Calculated properties

rhombohedral Cl<sub>6</sub>GeLi<sub>2</sub>Pb [R3, rhombohedral]; PET-OMAD-S (machine-learned potential); volume per atom: 24 Å³/atom
monoclinic Cu<sub>2</sub>P<sub>8</sub>SiSn<sub>3</sub>Zn<sub>2</sub> [C2, monoclinic]; DFT (r2SCAN); volume per atom: 21 Å³/atom
tetragonal Al<sub>5</sub>MgSc<sub>4</sub> [P4/mmm, tetragonal]; PET-OMAD-S (machine-learned potential); volume per atom: 19 Å³/atom
orthorhombic Hg<sub>3</sub>Te<sub>5</sub>Zn<sub>2</sub> [Imm2, orthorhombic]; hybrid DFT (HSE06); volume per atom: 33 Å³/atom
YTaIr2Sb2 [Pmn21]; PET-OMAD-S+D3(BJ) (machine-learned potential); volume per atom: 20 Å³/atom
rhombohedral Ni<sub>3</sub>Pd [R-3m, rhombohedral]; EAM (force field); volume per atom: 12 Å³/atom
SrGaSiH [P3m1]; DFT (r2SCAN); volume per atom: 19 Å³/atom [measured: volume 19.00 Å³/atom (diffraction)]
monoclinic S<sub>2</sub>Sc<sub>6</sub>SeTe<sub>3</sub> [C2/m, monoclinic]; DFT (r2SCAN); volume per atom: 22 Å³/atom
tetragonal Cd<sub>2</sub>Pb<sub>6</sub>SSe<sub>6</sub>Te [I4mm, tetragonal]; DFT-PBEsol; volume per atom: 27 Å³/atom
hexagonal As<sub>2</sub>Cr<sub>3</sub>Hf<sub>3</sub>P [P-6, hexagonal]; hybrid DFT (HSE06); volume per atom: 15 Å³/atom
orthorhombic CoGa<sub>2</sub> [Cmcm, orthorhombic]; DFT (r2SCAN); volume per atom: 13 Å³/atom
orthorhombic Bi<sub>2</sub>CoSc<sub>4</sub>Zr<sub>2</sub> [Amm2, orthorhombic]; MACE-MPA-0 (machine-learned potential); volume per atom: 22 Å³/atom
monoclinic Hg<sub>7</sub>Mg<sub>2</sub>S<sub>6</sub>Se<sub>4</sub>Zn [C2, monoclinic]; DFT (r2SCAN); volume per atom: 26 Å³/atom
trigonal Cd<sub>6</sub>S<sub>9</sub>SeTe<sub>2</sub>Zn<sub>6</sub> [P31m, trigonal]; DFT-PBEsol; volume per atom: 24 Å³/atom
triclinic AlCu<sub>5</sub>Pt<sub>4</sub> [P-1, triclinic]; DFT-PBEsol; volume per atom: 13 Å³/atom
Ba5Se4Te [I4/m]; PET-OMAD-S (machine-learned potential); volume per atom: 37 Å³/atom
FeCu2Al4 [I4/mmm]; PET-OMAD-S (machine-learned potential); volume per atom: 14 Å³/atom
rhombohedral rubidium hydrosulfide [R3m, rhombohedral]; r2SCAN+D3(BJ); volume per atom: 26 Å³/atom
ZrSnO4 [C2/c]; DFT-PBEsol; volume per atom: 11 Å³/atom
Pt8Sn [I4/mmm]; DFT-PBEsol; volume per atom: 15 Å³/atom
orthorhombic AgBi<sub>4</sub>Li<sub>3</sub>O<sub>8</sub>Se<sub>4</sub>Zr<sub>2</sub> [C222, orthorhombic]; DFT (r2SCAN); volume per atom: 16 Å³/atom
rhombohedral Lu<sub>2</sub>MoN<sub>6</sub>W [R3, rhombohedral]; TM (remark: doubtful: the cell isn't fully relaxed); volume per atom: 12 Å³/atom
orthorhombic Hg<sub>2</sub>MgS<sub>3</sub> [Cmc2<sub>1</sub>, orthorhombic]; PET-OMat-S (machine-learned potential); volume per atom: 26 Å³/atom
CuZn2BSe4 [C2]; MACE-MPA-0 (machine-learned potential); volume per atom: 21 Å³/atom